How well do first-principles methods describe Heusler ScCu2Ga (Fm-3m)?

Volume: calculated: DFT (PBEsol) 14.16 Å³/atom; PET-OMAD-S (machine-learned potential) 14.18 Å³/atom; BEEF-vdW 15.09 Å³/atom; r2SCAN+SOC 14.41 Å³/atom; DFT (r2SCAN) 14.41 Å³/atom; DFT (LDA) 13.71 Å³/atom; DFT (PBE) 14.88 Å³/atom | lab: 14.59 Å³/atom (diffraction)
Lattice constant a: calculated: DFT (PBEsol) 6.101 Å; DFT (r2SCAN) 6.132 Å | lab: 6.158 Å (diffraction)